r2SCAN+rVV10 predicts that BiTcO5 (P-1) (remark: without LO-TO splitting) has a maximum zone-center phonon frequency (no LO-TO splitting) of 964 cm⁻¹. r²SCAN gives SrTi2O5 (Cmcm) (remark: without LO-TO splitting) a maximum zone-center phonon frequency (no LO-TO splitting) of 787 cm⁻¹. HSE predicts that La₂MoO₆ (I4̄2m) (remark: without LO-TO splitting) has a maximum zone-center phonon frequency (no LO-TO splitting) of 982 cm⁻¹. r²SCAN predicts that Sc₂TiO₅ (Cmcm) (remark: without LO-TO splitting) has a maximum zone-center phonon frequency (no LO-TO splitting) of 782 cm⁻¹. HSE predicts that Sr₂ZrSnSi₂O₁₀ (P2₁/c) (remark: without LO-TO splitting) has a maximum zone-center phonon frequency (no LO-TO splitting) of 986 cm⁻¹. r²SCAN predicts that pyrochlore calcium pyrotantalate (remark: without LO-TO splitting) has a maximum zone-center phonon frequency (no LO-TO splitting) of 910 cm⁻¹. HSE gives post-titanite CaGe₂O₅ (remark: without LO-TO splitting) a maximum zone-center phonon frequency (no LO-TO splitting) of 803 cm⁻¹. HSE predicts that thulium hafnate (P1) (remark: without LO-TO splitting) has a maximum zone-center phonon frequency (no LO-TO splitting) of 773 cm⁻¹. HSE gives La₇Ti₈Sb₈AsO₄₈ (P3) (remark: without LO-TO splitting) a maximum zone-center phonon frequency (no LO-TO splitting) of 738 cm⁻¹. r2SCAN+rVV10 predicts that SrBe4SnO7 (P63mc) (remark: without LO-TO splitting) has a maximum zone-center phonon frequency (no LO-TO splitting) of 964 cm⁻¹. HSE gives barite-type strontium sulfate (remark: without LO-TO splitting) a maximum zone-center phonon frequency (no LO-TO splitting) of 1271 cm⁻¹. In the lab, it shows a highest zone-centre phonon of 1190 cm⁻¹ (295 K, Raman spectroscopy). r²SCAN predicts that CaAlTaO₅ (P2₁/c) (remark: without LO-TO splitting) has a maximum zone-center phonon frequency (no LO-TO splitting) of 943 cm⁻¹.